Calculated properties

According to DFT-LDA, CaTiO3 (Pnma) has a net spin moment of 0.00 μ_B/atom.
At the r2SCAN+rVV10 level, CsSc(SO4)2 (P-3m1) shows a heat of formation of -2.25 eV atom⁻¹. When CsSc(SO4)2 (trigonal, anhydrous alum type, P321) is measured, the formation enthalpy is -619.4 kcal/mol (298 K, solution calorimetry).
According to anisotropic Eliashberg theory in PBEsol, Li2Zr2P3 (R-3m) has a superconducting transition temperature from anisotropic Eliashberg theory of 0.3 K.
At the HSE level, LaTeCl (P4/nmm) shows a calculated smallest direct band-gap energy Eg,dir of 1.20 eV.
According to r2SCAN+rVV10, NiCr2Se2S2 (C2/m) has a hole effective mass in the heaviest direction of 2.54 m₀, a separation ΔE between the top valence band and the next lower band at the hole band edge of 0.52 eV, a smallest vertical gap to the next band up among states near the conduction band edge of 0.18 eV and a minimum energy spacing between the highest and second-highest valence bands near the band edge of 0.37 eV.
According to HSE, In3AsTe2I2 (P3m1) has a calculated band-gap energy of 1.22 eV.
According to G0W0 with the Wannier-Mott model (from r2SCAN), CsCuCd2Se3 (Ama2) (remark: with the binding by the Wannier-Mott model) has a calculated optical energy gap from BSE on top of G0W0 of 0.34 eV.
At the r²SCAN level, SbOBr (P21/m) shows a heat of formation of -1.10 eV atom⁻¹.
According to r²SCAN, YTe (P63/mmc) has a V/N of 29.4 A^3/atom. Experimentally, YTe (Fm-3m) has a volume of 28.57 Å³/atom (diffraction).
According to r²SCAN, CsN3 (C2/m) has a heat of formation of -0.17 eV atom⁻¹. Experimentally, CsN3 (I4/mcm) has a formation enthalpy of -2.4 kcal/mol, or -0.026 eV/atom (298 K).
At the r2SCAN+rVV10 level, Ca3PdS4 (C2/m) shows a crystal density of 3.40 g/cm3, an energy above the lowest-energy combination of other phases of 120 meV/atom and a crystal binding energy relative to isolated atoms of 4.79 eV atom⁻¹.
According to r2SCAN+rVV10, Ag5PSe4Cl2 (Amm2) has a crystal density of 5.76 g/cm3, an energy above the lowest-energy combination of other phases of -6 meV/atom and a crystal binding energy relative to isolated atoms of 3.07 eV atom⁻¹.
At the r2SCAN+rVV10 level, Rb3InGaP3 (P-6) shows a V/N of 30.6 A^3/atom.
According to r2SCAN+rVV10, InSbSe (P-3m1) has a crystal density of 5.65 g/cm3, a crystal binding energy relative to isolated atoms of 3.13 eV atom⁻¹ and an electronic density of states at the Fermi level N(EF) of 0.042 per eV per atom.
At the r²SCAN level, LaPdSiH (P4/nmm) shows a crystal density of 6.59 g/cm3, an energy above the lowest-energy combination of other phases of 26 meV/atom, a crystal binding energy relative to isolated atoms of 4.62 eV atom⁻¹ and an electronic density of states at the Fermi level N(EF) of 0.46 per eV per atom.
According to r²SCAN, Rb3TbF6 (P21/c) has an electronic dielectric constant of 2.00, a lowest zone-center optical phonon frequency of 29 cm⁻¹, a highest zone-centre phonon wavenumber with the longitudinal-optical (LO) correction of 467 cm⁻¹ and a mean wavenumber of the polar vibrational modes of 61 cm⁻¹.